Computed values

We ran DFT-HSE06 on the (001) surface plane of SiS2 in Pa-3, no. 205 (8.5 Å film) (remark: doubtful: the cells may differ in a second way, such as a distortion that only some of them made, so their differences needn't come from the stated change) and found that its calculated minimum direct band gap is 2.365 eV.

We ran DFT-PBE on the (100) surface of PtNiSi2 in Pmn21 (7.0 Å film) and found that its density of states within about 0.2 eV of the Fermi energy is 0.436 states/eV per atom.

When 2H-MoTe2 in P6_3/mmc, no. 194 is calculated with DFT (LDA), the volume per atom is 24 Å³ per atom. Measurements on it find a volume of 24.96 Å³/atom (diffraction).

When the (010) surface of GaAlAsP in Cm (5.9 Å film) is calculated with HSE06@PBE, the ionization potential is 5.8 eV.

We ran DFT-PBEsol on the (100) surface plane of Cu2Sb-type MnAlGe in P4/nmm, no. 129 (7.7 Å film) and found that its magnetic moment is 0.8 μB/atom.

We ran DFT-PBEsol on the (001) surface plane of B11 ZrAg (13.1 Å film) and found that its calculated band gap Eg is 0.0 eV.

When the (110) surface of SiCO4 in C2221 (4.4 Å film) is calculated with DFT-PBEsol, the ionization potential is 8.6 eV.

When the (010) surface plane of ordered Ta0.5Nb0.5P in Pmm2, no. 25 (8.3 Å film) is calculated with DFT-PBEsol, the surface energy per unit area is 3.0 J m⁻².

When the (11-20) surface plane of lithium niobite (LiNbO2) (7.2 Å film) is calculated with HSE06@PBE, the ionization potential is 3.1 eV.

When a neutral S vacancy (site 1 of 2) in InS in R3m (28-atom cell) is calculated with HSE06@PBE, the calculated widest band gap in the vicinity of the Fermi level is 1.498 eV and the calculated HOMO-LUMO gap is 1.498 eV. In experiments on undoped InS (Pnnm), the band gap is 1.9 eV (single crystal, 300 K, optical measurements).

When a 2D slab of PdWO4 in Cmmm, no. 65 (1 layer) is calculated with DFT (LDA) (remark: doubtful), the density of states within about 0.2 eV of the Fermi energy is 0.253 states/eV per atom.

When a neutral Sn-on-Se antisite in rock-salt SnSe in Fm-3m (32-atom cell) is calculated with DFT-HSE06 (remark: doubtful), the total spin magnetic moment of the cell is 0.142 μ_B and the maximum atom-resolved spin moment is 0.010 μ_B.